formula, space group, case, theory, remark, result, measured
MgAl2O4 spinel, "Fd-3m, #227", on the r2SCAN structure, evGW0, -, calculated bandgap 9.07 eV, -
3C-SiC, F-43m, -, HSE06+D3, -, highest Γ phonon frequency (with NAC) 1018 cm^-1; ωLO(q → 0) 1018 cm^-1, zone-centre LO phonon = 972 cm⁻¹ (cubic)
zinc-blende HgSe, -, -, optB86b-vdW, -, bulk modulus K 47 GPa, bulk modulus = 53.8 GPa
MgNb2O6, Pbcn, -, r2SCAN+D4, -, calculated minimum direct band gap 4.12 eV, "optical gap = 4.2 eV (single crystal, 15 K, optical absorption edge)"
orthorhombic PbHfO3, "Pbam, #55", -, r2SCAN+rVV10, -, bulk modulus K 144 GPa, bulk modulus = 142 GPa (orthorhombic perovskite)
LuAu2, I4/mmm, -, GGA-PBE, -, a 3.687 Å; lattice parameter c 8.990 Å, "a = 3.623, c = 8.875 Å (MoSi2 type)"
C15 ZrCo2, Fd-3m, -, r2SCANh, -, atomic volume 14.2 Å3/atom, volume = 13.89 Å³/atom (diffraction)
perovskite RbMnF3, Pm-3m, -, r2SCAN0, in its own antiferromagnetic order, magnetic moment per atom 0.00 μB/atom, -
MnI2, "P-3m1, #164", on the r2SCAN+U+rVV10 structure, G0W0@r2SCAN, -, calculated bandgap 4.05 eV, "MnI2 (P-3m1): band gap = 4.4 eV (film, 1 layer, scanning tunnelling microscopy and spectroscopy)"
B2 YRh, -, -, revPBE, -, spin moment at the Rh site 0.00 μ_B, -
fluorite CdF2, "Fm-3m, #225", -, revPBE, -, isotropic shear modulus 22.3 GPa; E (polycrystalline average) 61.3 GPa; isotropic transverse contraction ratio 0.376; second-order elastic constant C11 150 GPa; second-order elastic constant C12 48.1 GPa; second-order elastic constant C13 48.1 GPa, "shear modulus = 33 GPa, Poisson's ratio = 0.358 (fluorite, 295 K, Hill average of single-crystal constants, ultrasonic pulse), C11 = 182.7 GPa (fluorite, single crystal, 300 K, ultrasonic), C12 = 66.74 GPa"
Mo2N, I41/amd, -, LDA, -, second-order elastic constant C33 434 GPa; second-order elastic constant C44 71.6 GPa; second-order elastic constant C66 162 GPa, -
BaCrO4, Pnma, -, rev-vdW-DF2, -, calculated bandgap 2.84 eV, band gap = 2.63 eV
Ni2Mo3O8, "P6_3mc, #186", -, optB86b-vdW, -, magnetic moment per atom 0.31 μB/atom, -
Eu2W3O12, "C2/c, #15", -, PBE0, -, calculated minimum direct band gap 4.10 eV, -
CsPbI2Br, "Pnma, #62", -, "r2SCAN, corrected for spin-orbit coupling", -, E_form -1.24 eV atom⁻¹, -
Eu3In2P4, "Pnnm, #58", -, rev-vdW-DF2, -, magnetic moment per atom 2.32 μB/atom, -
B2 ScCu, -, -, PBE+D3, -, atomic volume 16.4 Å3/atom, volume = 17.26 Å³/atom (diffraction)
CoPdO2 delafossite, -, -, revPBE, -, second-order elastic constant C33 470 GPa; second-order elastic constant C44 56.6 GPa; second-order elastic constant C66 90.0 GPa, -
chalcopyrite CuAlSe2, I-42d, -, vdW-DF-cx, -, a 5.590 Å; lattice parameter c 11.055 Å, a = 5.602 Å (chalcopyrite)
LaRu4Sb12, "Im-3, #204", -, LDA, -, bulk modulus K 113 GPa, bulk modulus = 98 GPa (filled skutterudite)
MgO, -, -, vdW-DF3-opt2, without LO-TO splitting, maximum zone-center phonon frequency (no LO-TO splitting) 386 cm^-1, "highest zone-centre phonon = 396 cm⁻¹ (rocksalt, single crystal, 300 K, infrared spectroscopic ellipsometry)"
α-Fe2O3, R-3c, -, MS2, -, second-order elastic constant C33 396 GPa; second-order elastic constant C44 163 GPa; second-order elastic constant C66 117 GPa, "C33 = 299.2 GPa (single crystal, 298 K, ultrasonic), C44 = 85 GPa (α, 300 K), C66 = 93.5 GPa (hematite, single crystal)"
LiYF4, "I4_1/a, #88", on the r2SCAN structure, mBJ, -, calculated bandgap 9.72 eV, "band gap = 10.3 eV (scheelite, single crystal)"
Na2O, "Fm-3m, #225", -, "MACE-MPA-0 (a learned potential that was trained on PBE), at its own relaxed structure and not DFT's", -, atomic volume 14.6 Å3/atom, volume = 14.25 Å³/atom (diffraction)
Tl2Te3, "Cc, #9", -, revPBE, -, calculated minimum direct band gap 0.69 eV, "Tl2Te3 (C2/c): band gap = 0.7 eV (single crystal, conductivity and Hall effect)"
HgCr2Se4, "Fd-3m, #227", -, r2SCANh, -, spin moment at the Cr site 3.00 μ_B, "ordered moment = 3 μB (for Cr, 2 K, saturation magnetization per Cr ion)"
huntite-type GdFe3(BO3)4, -, -, r2SCAN+D3, -, isotropic shear modulus 56.5 GPa; E (polycrystalline average) 154 GPa; isotropic transverse contraction ratio 0.359; second-order elastic constant C11 335 GPa; second-order elastic constant C12 192 GPa; second-order elastic constant C13 112 GPa, -
Mo3Sb7, "Im-3m, #229", -, r2SCANh, -, a 9.582 Å, "a = 9.569 Å (cubic Ir3Ge7-type, 300 K, powder X-ray diffraction)"
TmFeO3, "Pnma, #62", -, B3LYP, -, a 5.584 Å; b-axis length 7.653 Å; lattice parameter c 5.252 Å, "a = 5.576, b = 7.584, c = 5.251 Å (diffraction, on the paper's own axes)"
CaTaO2N, "Pmc2_1, #26", on the r2SCAN structure, r2SCANh, -, calculated bandgap 2.63 eV, "CaTaO2N (orthorhombic perovskite, Pnma): band gap = 2.4 eV (powder, diffuse reflectance)"
layered perovskite Sr2RuO4, -, -, B3LYP, -, calculated bandgap 1.85 eV, -